DFT results

According to r²SCAN, FeRh3 (P63/mmc) has a bulk elastic modulus of 243 GPa.
According to r²SCAN, ScNiH3 (No. 63) has a bulk elastic modulus of 119 GPa.
According to r2SCAN+U, Li8Fe4O11 (No. 1) has a bulk elastic modulus of 99 GPa.
At the r2SCAN+rVV10 level, K4NaCl5 (No. 166) shows a bulk elastic modulus of 22 GPa.
At the r²SCAN level, YCuSn2 (No. 129) shows a bulk elastic modulus of 70 GPa.
According to r²SCAN, CrWO4 (No. 65) has a bulk elastic modulus of 246 GPa.
According to r²SCAN, TiMoAs2 (No. 26) has a bulk elastic modulus of 143 GPa.
At the r²SCAN level, Sr2CuGaO3S (P4/nmm) shows a bulk elastic modulus of 104 GPa.
At the r2SCAN+U level, pyrophanite (MnTiO3) (R-3) shows a bulk elastic modulus of 176 GPa. Experiment gives it a bulk modulus of 170 GPa.
According to r²SCAN, Ti4CN3 (C2/m) has a bulk elastic modulus of 288 GPa.
According to GGA-PBEsol, SnGeO4 (No. 65) has a bulk elastic modulus of 210 GPa.
At the r²SCAN level, discandium trisulfide (No. 70) shows a bulk elastic modulus of 62 GPa.
At the r²SCAN level, HfCoGe (No. 62) shows a bulk elastic modulus of 164 GPa.
According to r²SCAN, CuCd2GaSe4 (No. 121) has a bulk elastic modulus of 59 GPa.
At the r²SCAN level, CsK2Au7 (Amm2) shows a bulk elastic modulus of 55 GPa.
According to r²SCAN, Ag3ZrTe4 (No. 215) has a bulk elastic modulus of 16 GPa.
According to r²SCAN, Ti3NbAu2C2 (No. 156) has a bulk elastic modulus of 179 GPa.
At the r²SCAN level, Ca3AsN (Pnma) shows a bulk elastic modulus of 65 GPa.
At the GGA-PBEsol level, Pd4InSi (No. 62) shows a bulk elastic modulus of 155 GPa.
According to r2SCAN+rVV10, K2BeS2 (No. 72) has a bulk elastic modulus of 34 GPa.
At the r2SCAN+U level, LuVO3 perovskite shows a bulk elastic modulus of 204 GPa.
According to r²SCAN, Hf2Ta2C3 (No. 166) has a bulk elastic modulus of 256 GPa.
According to r²SCAN, BaZn2O3 (No. 71) has a bulk elastic modulus of 128 GPa.
According to r²SCAN, Zr5Mn (No. 65) has a bulk elastic modulus of 106 GPa.